Computed values

- tetragonal Ag2PdGeO4 (#119): AM05 density of states N(E) averaged over approximately E_F ± 0.2 eV 0.353 states/eV per atom
- rhombohedral LuAlO3 (#167): MACE-MPA-0 (machine-learned potential) (remark: without LO-TO splitting) maximum zone-center phonon frequency (no LO-TO splitting) 754 cm-1
- rhombohedral TaBGe2 (#160): revTPSS (remark: doubtful: it includes the strain energy of another functional's geometry) enthalpy of formation 0.51 eV/atom
- sudburyite (PdSb) (#194), (10-10) biaxial strain, ε = +4.5%: DFT (PBEsol) density of states N(E) averaged over approximately E_F ± 0.2 eV 0.478 states/eV per atom
- Zr4SSe6Te (P3m1), +1% biaxial strain in the (0001) plane: PBE+D3(BJ) relative change in the (0001) interplanar spacing -0.451 %
- B2 RhAl (Pm-3m), at 5 GPa: DFT (PBEsol) density of states N(E) averaged over approximately E_F ± 0.2 eV 0.260 states/eV per atom, average Fermi velocity 5.832 10⁵ m/s
- tetragonal BaNiS2 (#129), uniaxial [001] strain of +1%: DFT (PBE) mean atomic volume 22.1 Å³/atom; vs measured: unstrained BaNiS2 (P4/nmm): volume 21.82 Å³/atom (diffraction)
- calcite-type VBO3: DFT (PBEsol) density of states N(E) averaged over approximately E_F ± 0.2 eV 0.411 states/eV per atom, near-E_F spin polarization 100 %, maximum local spin moment 1.903 μ_B
- Ni4TiSnO8 (F-43m): RPBE (remark: not the ground state; doubtful: it includes the strain energy of another functional's geometry) enthalpy of formation -1.19 eV/atom
- hexagonal TaMoSb2Cl2 (#187): PBE+D3(BJ) mean atomic volume 20.7 Å³/atom
- monoclinic Y3Ir2Ga2Sb2 (#12), uniaxial [001] strain of +1%: DFT (PBEsol) maximum distance from Ga to its first-shell neighbors 2.517 Å, strain averaged over the two transverse directions -0.332 %
- CuAu-ordered GaSb0.5As0.5, shear strain of +1.12% between the [110] and [001] directions: DFT-LDA strain energy E_s 0.438 meV/atom, τ_shear 0.494 GPa
- orthorhombic tridymite (SiO2) (#20), +3% [010] uniaxial strain, lateral dimensions fixed: DFT (PBE) strain energy E_s 3.550 meV/atom, uniaxial stress (+ tensile, − compressive) 2.364 GPa
- monoclinic B5AlN3Sb3 (#6): DFT (PBE) density of states N(E) averaged over approximately E_F ± 0.4 eV 0.259 states/eV per atom
- monoclinic In6N5Sb (#8): DFT (r2SCAN) mean atomic volume 18.1 Å³/atom
- tetragonal Pb2NbSnO6 (#123): SevenNet-l3i5 (machine-learned potential) enthalpy of formation -1.64 eV/atom
- tetragonal ordered ZnSe0.5Te0.5 (#115): hybrid DFT (HSE06) theoretical lowest direct band-gap energy E_dir 1.822 eV; vs measured: ZnSe0.5Te0.5 (alloy, F-43m): band gap 2.3 eV
- hexagonal TaV5N6 (#187), cell parameters taken from TaW5N6: PW91 theoretical electronic band gap 0.00 eV
- orthorhombic Rb2Ni3S4 (#69): PET-OMat-S+D3(BJ) (machine-learned potential) mean atomic volume 21.3 Å³/atom
- tetragonal Cu4BN2Cl (#123): vdW-DF-cx lowest optical-branch frequency at the BZ center (negative for an imaginary mode) 22.34 cm-1
- Ba2TiRuO6 (Pmm2): hybrid DFT (HSE06) theoretical electronic band gap 0.00 eV
- CdHgTe2 (P3m1): DFT (PBEsol) mean atomic volume 34.2 Å³/atom
- trigonal In4Te2SeS (#156): vdW-DF-C09 mean atomic volume 31.6 Å³/atom
- trigonal ordered Zn0.75Hg0.25S (#156): Stillinger-Weber (force field) mean atomic volume 21.1 Å³/atom
- tetragonal P2OSe2 (#129): DFT-LDA mean atomic volume 16.1 Å³/atom
- BaCaTi2O6 (P4/mmm), +4.5% biaxial strain in the (110) plane, other dimensions held: DFT (PBE) strain energy E_s 54.28 meV/atom, direction-averaged in-plane stress σ_ip (positive for tension) 14.39 GPa
- orthorhombic Eu2Zn3Sn (#26): PBE+U enthalpy of formation -0.40 eV/atom
- cubic MoSi2 (#225): DFT (PBEsol) mean atomic volume 16.3 Å³/atom; vs measured: MoSi2 (I4/mmm): volume 13.42 Å³/atom (diffraction)
- monoclinic ZrMoSi4 (#3): SevenNet-l3i5 (machine-learned potential) G_H 61.09 GPa, Hill-averaged Young's modulus 162.1 GPa
- tetragonal Co2OF2 (#139): PBE+U enthalpy of formation -1.83 eV/atom
- ScFe4AlN2 (P-6m2): MACE-MPA-0 (machine-learned potential) (remark: not the ground state) enthalpy of formation -0.03 eV/atom
- trigonal BaSrIn4P4 (#164): PET-OMat-S (machine-learned potential) G_H 32.63 GPa, Hill-averaged Young's modulus 79.94 GPa, elastic stiffness c11 90.14 GPa, elastic stiffness c12 26.06 GPa, elastic stiffness c13 27.45 GPa, elastic stiffness c33 93.89 GPa